First-principles data

We ran GGA-PBEsol on CoPtOSe (R3m) (remark: doubtful) and found that its average DOS within approximately ±0.2 eV of the Fermi level is 0.479 states/eV per atom. When Ca2SnPCl3 (P4/mmm) (on the lattice of Ca2SnPBr3) is calculated with r²SCAN (remark: doubtful: the k-mesh, or the interpolation on it, may be too coarse), the average DOS within approximately ±0.2 eV of the Fermi level is 0.069 states/eV per atom. We ran DFT-LDA on AgNaSe (P4/nmm) ((001)-plane biaxial strain: +1.5%, cell clamped out of plane) and found that its mean nearest-neighbour (NN) spacing is 2.802 Å, its shortest Ag–neighbor distance in the first coordination shell is 2.734 Å and its d$_{max}$ from Ag to its first coordination shell is 3.187 Å. We ran r²SCAN on Ta$_{2}$Ni$_{2}$MgO$_{8}$ (C2/c) and found that its maximum local spin moment is 1.660 Bohr magnetons. When CaCd2As2 (P-3m1) (-1.5% biaxial strain in the (0001) plane, other dimensions held) is calculated with GGA-PBE (remark: doubtful: the gap is so narrow that the bands may be inverted), the direction-averaged hole mass m$_{h}$ (harmonic mean) is 0.071 m_e. We ran r²SCAN on TiMo2N3 (P-3m1) and found that its average DOS within approximately ±0.4 eV of the Fermi level is 0.381 states/eV per atom. We ran r²SCAN on CoTi (Pm$\bar{3}$m) (pressurized to 12 GPa) (remark: doubtful) and found that its maximum local spin moment is 1.250 Bohr magnetons. We ran r²SCAN on TiZr$_{2}$SiO$_{8}$ (Cmmm) (remark: doubtful) and found that its electron band mass is 1.73 m_e. When KO$_{3}$Br (R3m) is calculated with GGA-PBEsol, the calculated electronic band gap is 3.46 eV. We ran DFT-LDA on B$_{5}$P$_{3}$As$_{2}$ (R3m) (ε_[0001] = +3%, uniaxial) and found that its ΔE vs. the undeformed cell is 12.64 meV/atom and its uniaxial tensile stress (negative in compression) is 10.95 GPa. When In$_{5}$Y$_{3}$N$_{8}$ (Cmm2) (same cell size and shape as Y$_{3}$Sc$_{5}$N$_{8}$) is calculated with PW91 (remark: doubtful), the direction-averaged hole mass m$_{h}$ (harmonic mean) is 0.632 m_e. Experiment gives InKP2S7 (C2) a = 8.751, b = 9.969 Å (X-ray diffraction, on the paper's own axes). Experiment gives InKP2S7 (phase not stated) a density of 2.686 g/cm³ (single crystal, calculated from X-ray cell). When InKP$_{2}$S$_{7}$ (C2) is calculated with GGA-PBE, the ρ$_{calc}$ is 2.427 g cm⁻³, the mean nearest-neighbour (NN) spacing is 2.227 Å, the lattice constant a is 8.919 Å, the b lattice parameter is 10.16 Å, the c lattice constant is 6.817 Å and the β (conventional cell) is 102.8 degrees. As measured, unstrained Mg2SiO4 (Fd-3m) has a highest zone-centre phonon of 834 cm⁻¹ (Raman). We ran MACE-MPA-0 (machine-learned potential) on Mg2SiO4 (P-3m1) (+2% uniaxial strain along [0001], other dimensions held) (remark: without LO-TO splitting) and found that its top zone-centre optical mode is 885 cm-1. We ran PBEsol+D3(BJ) on Zn$_{3}$CdO$_{4}$ (P4mm) and found that its average DOS within approximately ±0.2 eV of the Fermi level is 0.071 states/eV per atom. We ran rev-vdW-DF2 on SnGe$_{3}$Se$_{3}$Te (Pm) (+1.5% [010] uniaxial strain, lateral dimensions fixed) and found that its direction-averaged hole mass m$_{h}$ (harmonic mean) is 0.347 m_e, its ΔE vs. the undeformed cell is 1.203 meV/atom and its uniaxial tensile stress (negative in compression) is 1.068 GPa. We ran r²SCAN on MoVTa$_{2}$C$_{2}$ (P3m1) and found that its lattice constant a is 3.055 Å, its c lattice constant is 9.485 Å, its ρ$_{calc}$ is 11.54 g cm⁻³ and its mean nearest-neighbour (NN) spacing is 2.126 Å. We ran GGA-PBE on YSc2In3N6 (Cm) (+2.4% biaxial strain in the (001) plane, other dimensions held) and found that its electron band mass is 0.17 m_e. When PbIn$_{6}$Au$_{2}$ (P$\bar{3}$m1) is calculated with SevenNet-0 (machine-learned potential), the Hill-averaged shear modulus G$_{H}$ is 5.95 GPa, the isotropic Young's modulus in the Voigt–Reuss–Hill (VRH) scheme is 16.99 GPa, the elastic stiffness c11 is 45.68 GPa, the elastic stiffness c12 is 34.34 GPa, the elastic stiffness c13 is 37.24 GPa and the elastic stiffness c33 is 49.73 GPa. When W$_{3}$Ta (Cmmm) is calculated with revTPSS, the average DOS within approximately ±0.2 eV of the Fermi level is 0.371 states/eV per atom and the ⟨v$_{F}$⟩ is 7.485 10⁵ m/s. We ran PBE+D3(BJ) on Mo$_{2}$WNbS$_{8}$ (Pmm2) (pressurized to 1.5 GPa) and found that its d$_{max}$ from S to its first coordination shell is 2.437 Å and its ΔV/V$_{0}$ is -2.502 %. When Ti$_{2}$Si$_{3}$C$_{5}$ (P3m1) is calculated with MACE-MPA-0 (machine-learned potential), the volume per atom is 11.6 Å³ per atom. We ran MACE-MPA-0 (machine-learned potential) on GaAlCu$_{2}$O$_{4}$ (P$\bar{3}$m1) (-1% biaxial strain parallel to (0001)) and found that its ΔE vs. the undeformed cell is 1.818 meV/atom and its avg. in-plane stress (+ = tension) is -2.813 GPa. We ran MACE-MPA-0 (machine-learned potential) on MgNiPBr (Pmm2) (remark: doubtful: it relaxed to a cell whose proportions differ from the given one's by over 8%) and found that its volume per atom is 22.7 Å³ per atom. We ran SevenNet-l3i5 (machine-learned potential) on Al$_{3}$Ta$_{2}$C$_{4}$ (P6$_{3}$/mmc) and found that its bulk modulus B is 206 GPa. We ran SevenNet-l3i5 (machine-learned potential) on ScVNi2 (P4/mmm) (remark: without LO-TO splitting) and found that its top zone-centre optical mode is 273 cm-1. We ran GGA-PBE on 4H-Ge (-2.4% biaxial strain parallel to (0001)) and found that its strain component in the direction normal to (0001) is 0.850 %. We ran GFN1-xTB (tight binding) on In6GaAlN8 (P3m1) (+3% biaxial strain in the (0001) plane) and found that its ΔE vs. the undeformed cell is 13.02 meV/atom and its avg. in-plane stress (+ = tension) is 4.189 GPa. We ran SevenNet-0 (machine-learned potential) on Ga3N2As (Imm2) (+4.5% shear strain between [100] and [010]) and found that its ΔE vs. the undeformed cell is 1.987 meV/atom and its τ is 0.916 GPa. In experiments on unstrained GaS (β, P63/mmc), the highest zone-centre phonon is 359.9 cm⁻¹ (298 K, A1g mode, Raman). We ran PBE+D3(BJ) on beta-GaS (P6$_{3}$/mmc) (+1.5% biaxial strain parallel to (0001)) (remark: without LO-TO splitting) and found that its top zone-centre optical mode is 348 cm-1. When Sn$_{3}$GeO$_{8}$ (I$\bar{4}$2m) (same cell size and shape as Zr$_{3}$GeO$_{8}$) is calculated with GGA-PBE, the calculated electronic band gap is 0.93 eV. Experimentally, Ag0.5Au0.5 (alloy, Fm-3m) has a formation enthalpy of -0.95 kcal/mol, or -0.0412 eV/atom (solid solution). When AgAu (P$\bar{6}$m2) is calculated with GGA-PBE, the formation energy from the elements is -0.04 eV/atom. When SnGe$_{3}$ (P3m1) (+0.8% biaxial strain parallel to (0001)) is calculated with GFN1-xTB (tight binding), the volume per atom is 26.4 Å³ per atom.